Calculated properties

Compound; Symmetry; System; experiment; Functional; Remark; Result
orthorhombic AuInO; Cmme; -; -; PBEsol; -; V/N 19.7 Å3/atom
cubic Sn2Au; Fm-3m; -; -; LDA; -; average DOS within approximately ±0.2 eV of the Fermi level 0.531 states/eV per atom
KAlF4; I-4m2; -; KAlF4 (P4/mbm): volume = 13.05 Å³/atom (diffraction); PET-MAD-S 1.6 (machine-learned potential); -; V/N 15.3 Å3/atom
MoCrC2; P63/mmc; -2% biaxial strain in the (0001) plane; -; PBEsol; -; V/N 8.9 Å3/atom
Mg2YVO6; Cc; -; -; PBE; doubtful; me* 5.81 m_e
β-tin nitride; P6_3/m; +2% biaxial strain in the (0001) plane; -; PBEsol; -; relative change in the (0001) interplanar spacing -1.000 %
orthorhombic NiPdCoFe; Pmmm; on the lattice of FePtPdNi; unstrained Fe0.25Co0.25Ni0.25Pd0.25 (alloy, Fm-3m): saturation moment per atom = 1.458 μB (50 K, isothermal magnetization curve); MS2; -; magnetization M 1.50 μB per atom
orthorhombic GeZrO4; Cmmm; -; GeZrO4 (I41/a): highest zone-centre phonon = 802 cm⁻¹ (powder, Raman spectroscopy); LDA; without LO-TO splitting; top zone-centre optical mode 807 cm⁻¹
rhombohedral NbTaLi2O6; R3; -; -; LDA; -; computed bandgap 3.43 eV
rhombohedral Ni3PtSi4; R3; -4.5% biaxial strain in the (0001) plane; -; r2SCAN; -; average DOS within approximately ±0.2 eV of the Fermi level 0.403 states/eV per atom
Ba3SrTaNbS9; P3m1; -; -; PBEsol; -; hole effective mass (harmonic mean over directions) 0.698 m_e
tetragonal NiCoHfSi2; I-4m2; -; -; PBEsol; -; formation energy -0.81 eV atom⁻¹